First-principles data

A15 Cr₃Si; PET-OMAD-S (machine-learned potential); G_VRH 156.6 GPa; E_VRH 387.1 GPa; c11 480.4 GPa; c12 126.3 GPa; c44 144.3 GPa; isotropic Poisson ratio (VRH) 0.236 [experiment: shear modulus = 137 GPa, Young's modulus = 342 GPa (single crystal, Voigt-Reuss mean of ultrasonic elastic constants), C11 = 415.5 GPa (single crystal, ultrasonic wave speeds), C12 = 98.7 GPa, C44 = 129 GPa, Poisson's ratio = 0.286]
ScAlN2 (R-3m), +3.38% shear strain between [0001] and [11-20]; GGA-PBEsol; G_VRH 160.4 GPa; E_VRH 391.0 GPa; total energy per atom referenced to zero strain 4.999 meV per atom; shear component of the stress tensor 4.872 GPa; isotropic Poisson ratio (VRH) 0.219
rock-salt KBr (Fm-3m); LDA; G_VRH 9.63 GPa; E_VRH 24.95 GPa; c11 50.33 GPa; c12 5.29 GPa; c44 5.00 GPa [experiment: shear modulus = 7.2 GPa (rocksalt), Young's modulus = 27 GPa, C11 = 34.6 GPa (rock-salt, single crystal, 293 K), C12 = 5.8 GPa (cubic, single crystal, 298 K), C44 = 5.1 GPa (rock-salt, single crystal, 293 K)]
GaAlN2 (R-3m); GGA-PBEsol; G_VRH 178.3 GPa; E_VRH 431.6 GPa; c11 543.5 GPa; c12 123.1 GPa; c13 78.31 GPa
SiGe (P-6m2), -3.6% biaxial strain in the (10-10) plane; GGA-PBEsol; G_VRH 49.67 GPa; E_VRH 128.0 GPa; total energy per atom referenced to zero strain 34.00 meV per atom; direction-averaged in-plane stress σip (positive for tension) -7.300 GPa; isotropic Poisson ratio (VRH) 0.289; vL (polycrystal) 6.343 km/s
rhombohedral Zr₂ScB₆ (R3̄m, no. 166); PET-OMAD-S (machine-learned potential); G_VRH 200.7 GPa; E_VRH 457.6 GPa; highest Γ-point phonon frequency of the simulation cell 764.2 cm^-1; mixing energy relative to ZrB₂ and ScB₂ in the P6/mmm structure -20.03 meV per atom; isotropic Poisson ratio (VRH) 0.140; vL (polycrystal) 9.424 km/s
tetragonal In₂GaP₂As (I4̄m2, no. 119); GGA-PBEsol; G_VRH 34.37 GPa; E_VRH 88.13 GPa; c11 119.9 GPa; c12 28.92 GPa; c13 52.09 GPa
delafossite CuInO₂; GGA-PBEsol; G_VRH 36.56 GPa; E_VRH 100.6 GPa; c11 178.4 GPa; c12 79.28 GPa; c13 108.8 GPa; c33 336.5 GPa
cubic K₂NaRhF₆ (Fm3̄m, no. 225); GGA-PBEsol; G_VRH 24.27 GPa; E_VRH 62.34 GPa; c11 105.0 GPa; c12 19.72 GPa; c44 16.34 GPa
trigonal Cs₂RbI₃ (P3̄m1, no. 164); PET-OMAD-S (machine-learned potential); G_VRH 8.13 GPa; E_VRH 20.17 GPa; highest Γ-point phonon frequency of the simulation cell 63.14 cm^-1; mixing energy relative to CsI and RbI in the Pm3̄m structure 3.263 meV per atom; isotropic Poisson ratio (VRH) 0.240; vL (polycrystal) 2.278 km/s
zinc-blende BeS (F-43m); GGA-PBEsol; G_VRH 66.10 GPa; E_VRH 161.5 GPa; c11 159.8 GPa; c12 65.33 GPa; c44 82.79 GPa; highest Γ-point phonon frequency of the simulation cell 661.5 cm^-1
AlBP2 (R3m), +1.6% uniaxial strain along [0001]; GGA-PBEsol; G_VRH 72.46 GPa; E_VRH 176.2 GPa; c11 198.1 GPa; c12 45.98 GPa; c13 45.02 GPa
tetragonal YScP₂O₈ (I4̄m2, no. 119); PET-OMAD-S (machine-learned potential); G_VRH 70.66 GPa; E_VRH 182.7 GPa; highest Γ-point phonon frequency of the simulation cell 1072 cm^-1; mixing energy relative to YPO₄ and ScPO₄ in the I41/amd structure 18.00 meV per atom; isotropic Poisson ratio (VRH) 0.292; vL (polycrystal) 7.762 km/s
tetragonal InGaN₂ (P4̄m2, no. 115); PET-OMAD-S (machine-learned potential); G_VRH 70.21 GPa; E_VRH 182.6 GPa; c11 268.1 GPa; c12 61.03 GPa; c13 123.8 GPa; c33 216.7 GPa
tetragonal NaAlSi (P4/nmm, no. 129), P = 6 GPa; PET-OMAD-S (machine-learned potential); G_VRH 29.98 GPa; E_VRH 77.98 GPa; c11 114.7 GPa; c12 53.71 GPa; c13 36.24 GPa; c33 107.8 GPa
tetragonal Nb₂Hf₂C₃ (I4/mmm, no. 139); SevenNet-0 (machine-learned potential); G_VRH 96.70 GPa; E_VRH 254.2 GPa; c11 467.6 GPa; c12 119.7 GPa; c13 128.8 GPa; c33 374.9 GPa
cubic Cs₃KF₄ (Pm3̄m, no. 221); PET-OMAD-S (machine-learned potential); G_VRH 11.73 GPa; E_VRH 30.35 GPa; highest Γ-point phonon frequency of the simulation cell 160.6 cm^-1; isotropic Poisson ratio (VRH) 0.293; vL (polycrystal) 3.055 km/s; S-wave velocity of the polycrystalline material 1.652 km/s
tetragonal LiGaO₂ (I4₁/amd, no. 141); GGA-PBEsol; G_VRH 92.28 GPa; E_VRH 226.1 GPa; c11 259.4 GPa; c12 107.4 GPa; c13 93.49 GPa
diamond-cubic Ge, P = 4 GPa; GGA-PBEsol; G_VRH 51.93 GPa; E_VRH 129.9 GPa; c11 136.0 GPa; c12 62.17 GPa; c44 65.27 GPa [experiment: Ge (Fd-3m) at ambient pressure: Young's modulus = 128 GPa, C11 = 128.53 GPa (single crystal, 293 K, high purity); Ge (diamond, Fd-3m) at ambient pressure: shear modulus = 56.6 GPa (isotropic polycrystal average), C12 = 48 GPa, C44 = 68 GPa (300 K)]
BaPb3F8 (Pm-3m); PET-OMAD-S (machine-learned potential); G_VRH 19.60 GPa; E_VRH 54.10 GPa; highest Γ-point phonon frequency of the simulation cell 319.2 cm^-1; mixing energy relative to PbF₂ and BaF₂ in the Fm3̄m structure 2.478 meV per atom; isotropic Poisson ratio (VRH) 0.380; vL (polycrystal) 3.769 km/s
C49 HfSi2 (Cmcm); PET-OMAD-S (machine-learned potential); G_VRH 90.48 GPa; E_VRH 221.1 GPa; isotropic Poisson ratio (VRH) 0.222; vL (polycrystal) 5.569 km/s; S-wave velocity of the polycrystalline material 3.329 km/s; Debye characteristic temperature from elastic data 436.1 K
B1 ZnO, P = 12 GPa; GGA-PBEsol; G_VRH 84.25 GPa; E_VRH 226.6 GPa; c11 356.1 GPa; c12 187.5 GPa; c44 84.21 GPa [experiment: ZnO (hexagonal, P63mc) at ambient pressure: Young's modulus = 122 GPa (293 K, polycrystal average from single-crystal data); ZnO (zincite, P63mc) at ambient pressure: shear modulus = 46.8 GPa (single crystal, 298 K)]
tetragonal Hf₂AlNbN₄ (I4̄m2, no. 119); SevenNet-l3i5 (machine-learned potential); G_VRH 86.22 GPa; E_VRH 233.7 GPa; c11 462.5 GPa; c12 170.8 GPa; c13 158.5 GPa; c33 527.2 GPa
rock-salt ScP; GGA-PBEsol; G_VRH 66.74 GPa; E_VRH 165.0 GPa; c11 240.4 GPa; c12 36.12 GPa; c44 49.87 GPa; highest Γ-point phonon frequency of the simulation cell 331.5 cm^-1